According to vdW-DF3-opt2, InP [P63/mmc] has a volume of 21.2 Å³ per atom. As measured, InP (F-43m) has a volume of 25.27 Å³/atom (diffraction).

According to r²SCAN, AgHgBi2As2 [Pm, monoclinic] has a density of states within about 0.2 eV of the Fermi level of 0.344 states/eV per atom.

According to MACE-MPA-0 (machine-learned potential), La2GeTiO6 [R-3, rhombohedral] (remark: without LO-TO splitting) has a highest zone-center phonon of 586 cm⁻¹.

At the PET-MAD-S 1.6 (machine-learned potential) level, Rb4ZnSb2 [R-3m, rhombohedral] shows a bulk modulus of 11 GPa.